Simulation summary

| Compound | Space group | measured | Method | Remark | Static dielectric constant |
|---|---|---|---|---|---|
| GdFeO3 | Pnma | - | PBEsol+U | on the crystal relaxed again in that, with a U of 3.5 eV on Fe | 30 |
| α′-V2NaO5 | - | static permittivity 15.8 (single crystal, along b, 300 K, oscillator fit to infrared reflectivity) | PBEsol | - | 12 |
| alpha-TeO2 | - | static permittivity 23.4 (single crystal, 298 K) | r²SCANh | - | 20 |
| CdCl2-type CoCl2 | - | - | PBE | - | 7 |
| defect stannite In2HgTe4 | - | static permittivity 11.06 (defect stannite, single crystal, in the basal plane, 300 K, infrared reflectivity) | r²SCANh | - | 13 |
| double perovskite NbAlSr2O6 | - | static permittivity 18.7 (polycrystal, 90 K, capacitance bridge) | revPBE | - | 34 |
| tetragonal MoSrO4 | - | static permittivity 9.49 (ceramic, microwave frequency) | revPBE | - | 11 |
| Ga2ZnO4 spinel | - | static permittivity 11.3 (single crystal, capacitance) | revPBE | - | 12 |
| LiBa4Ta3O12 | P63mc | LiBa4Ta3O12 (8H): static permittivity 28 (polycrystal, 298 K) | PBE0 | - | 39 |
| rock-salt RbF | Fm-3m | static permittivity 6.5 (NaCl structure, 300 K, 500 Hz to 20 MHz) | BLYP | - | 8 |
| LiFePO4 | Pnma | - | PBE | - | 10 |
| tetragonal BaO2 | I4/mmm | static permittivity 10.7 (C11, at 2 MHz) | RPBE | - | 25 |
| CaF2 | Fm-3m | static permittivity 6.81 (cubic, single crystal, 300 K) | r2SCAN | - | 7 |
| Ti3Nd2BaO10 | P21/m | Ti3Nd2BaO10 (phase not stated): static permittivity 60 (ceramic, at 4.2 GHz) | r²SCAN+rVV10 | it relaxed far from the starting structure | 62 |
| wurtzite InN | P63mc | static permittivity 13.1 | HSE06+D3 | - | 12 |
| m-NbLaO4 | - | static permittivity 19.3 (powder, microwave dielectric measurement) | revPBE+D3 | - | 18 |
| BaNd2CuO5 | P4/mbm | static permittivity 22.1 (ceramic, microwave frequency) | r²SCAN+rVV10, with HSE06's ε∞ | - | 19 |
| rock-salt AgCl | Fm-3m | static permittivity 12.3 (at 2 MHz) | BLYP | - | 21 |
| MgBa3Sb2O9 | P63/mmc | static permittivity 21.5 (ceramic, at 5.1 GHz) | HSE06+D3 | - | 16 |
| zincospiroffite (Zn2Te3O8) | - | static permittivity 16.2 (polycrystal, microwave measurement) | PBE0 | - | 16 |
| GdAlO3 perovskite | Pnma | static permittivity 18 (perovskite, ceramic, at microwave frequency) | PBEsol | on the crystal relaxed again in that | 20 |
| zinc-blende AlAs | F-43m | static permittivity 10.1 (zincblende, 298 K) | revPBE+D3 | - | 11 |
| scheelite-type MoCaO4 | - | static permittivity 10.8 (ceramic, at microwave frequency) | HSE06 | - | 11 |
| rutile SnO2 | - | static permittivity 13 (cassiterite, natural mineral grains) | r²SCAN+D4 | - | 11 |
| InI | Cmcm | static permittivity 26 (orthorhombic, 298 K) | LDA | - | 42 |
| siderite (FeCO3) | R-3c | static permittivity 6.78 (siderite, average value, mineral powder) | r²SCAN+U, with HSE06's ε∞ | - | 8 |
| CdCl2-type NiCl2 | R-3m | - | r²SCAN, with HSE06's ε∞ | - | 5 |
| CaSi2B2O8 | Pnma | static permittivity 6.74 (by parallel-plate capacitance, on a single crystal) | r2SCAN | - | 7 |
| FeBr2 | P-3m1 | - | r²SCAN, with HSE06's ε∞ | - | 10 |
| BaLa2ZnO5 | I4/mcm | static permittivity 20.3 (ceramic, at microwave frequency) | HSEsol | - | 29 |
| mullite-type Mn2BiO5 | - | - | BLYP | - | 33 |
| beta-Ga2O3 | C2/m | static permittivity 10 (β, monoclinic) | HSEsol | - | 10 |